First-principles data

MgYAg (P31m), Sr substituting for Y, 1 in 9
functional: SevenNet-0 (machine-learned potential)
substitution energy: 0.36 eV

TaTiSi2, film with its surfaces parallel to the (100) planes, thickness: approx. 7 Å, indexing: ordered cell
functional: SCAN
work function: 4.15 eV

ferroelectric LiTaO3 (R3c), (11-20) surface, 7.7 Å film
functional: PBEsol
average nearest-neighbour interatomic distance: 1.895 angstrom
separation of the film's two opposite outermost atomic planes: 7.662 angstrom
shortest nearest-neighbor distance: 1.779 angstrom

ScVC2 (R-3m), (10-10) surface, 5.3 Å film
functional: PBE
average DOS within approximately ±0.2 eV of the Fermi level: 0.633 states/eV per atom

CoNi3Al4 (No. 123), Pt on the Ni site (next to 8 Al and 6 Ni), 8.33% Pt-doped, under +1.5% (001) epitaxial strain
functional: PBEsol
average DOS within approximately ±0.4 eV of the Fermi level: 0.535 states/eV per atom
degree of spin polarisation around EF: -4.71 %
maximum local spin moment: 0.215 μB

Hf2Si (dihafnium silicide) (No. 140), neutral H interstitial, simulation box of 24 atoms
functional: LDA
average DOS within approximately ±0.4 eV of the Fermi level: 0.408 states/eV per atom

Si3CGe2 (No. 156), neutral C antisite on the Si site (next to 4 Ge), simulation box of 24 atoms
functional: PBEsol
average DOS within approximately ±0.4 eV of the Fermi level: 0.133 states/eV per atom

InGaTe5 (No. 82), (100) surface, 7.9 Å slab
functional: PBEsol
surface formation energy: 0.23 J/m^2

InGa2P2As (No. 44)
functional: HSE06@PBE
calculated band-gap energy: 1.19 eV

GeSi2N4 (P21/m), (010) surface, 7.4 Å film
functional: PBE
CBM depth below vacuum: 4.71 eV

Bi2Te3 (R-3m), sheet, 2 layers
functional: PBE+D3(BJ)
calculated band-gap energy: 0.56 eV
lab value: Bi2Te3 (R-3m): band gap 0.1 eV (film, 2 layers, Scanning tunnelling spectroscopy)

YCu2Er (Fm-3m)
functional: PBEsol
unit cell dimension a: 6.825 angstrom

HfSnO4 (No. 65)
functional: SevenNet-l3i5 (machine-learned potential)
formation energy per atom: -2.59 eV per atom

NaPtInPb (No. 216)
functional: PBEsol
average DOS within approximately ±0.2 eV of the Fermi level: 0.340 states/eV per atom
average band velocity magnitude at EF: 8.687 10⁵ m/s

Cd3CoSe2S2 (Amm2)
functional: optB88-vdW
magnetic moment: 0.38 μ_B/atom

cubic dilithium sulfide, (111) surface, 6.6 Å slab
functional: HSE06@PBE
valence band maximum below the vacuum level: 5.38 eV